CoPd [R3̄m] / DFT (PBEsol) / density of states within about 0.2 eV of the Fermi level: 1.085 states/eV per atom / mean Fermi velocity: 3.596 10⁵ m/s / spin polarisation near the Fermi level: -73.72 % / energy relative to the P-6m2 structure: 8.08 meV/atom
Y₅Pb₃ [P6₃/mcm], biaxially strained by +3% in the (101̄0) plane / PET-OMAD-S (machine-learned potential) / volume: 29.6 Å³ per atom
Li₂RhAl [F4̄3m] / DFT (PBEsol) / density: 4.497 g/cm³ / mean distance to the nearest neighbour: 2.583 Å / lattice constant a: 5.966 Å / mean distance from the Rh site to its 8 nearest neighbours: 2.583 Å; vs experiment: a = 6.011 Å (diffraction)
Pb₂AlTaO₆ [P4/mmm] / DFT-LDA / bulk modulus: 204 GPa
GeSb2SeTe3, sheet, +3% biaxial strain in its plane / DFT-LDA (remark: doubtful) / work function: 5.43 eV
elpasolite Cs₂NaYCl₆ / vdW-DF2 / Poisson's ratio (Hill average): 0.271 / longitudinal speed of sound in a polycrystal: 3.672 km/s / transverse speed of sound in a polycrystal: 2.058 km/s / elastic Debye temperature: 214.2 K
GaN / HSEsol / calculated band gap: 2.93 eV; vs experiment: band gap = 3.44 eV (wurtzite, 300 K)
Na₃SI [R3m] / PET-OMat-S (machine-learned potential) / energy relative to the Pm-3m structure: -0.02 meV/atom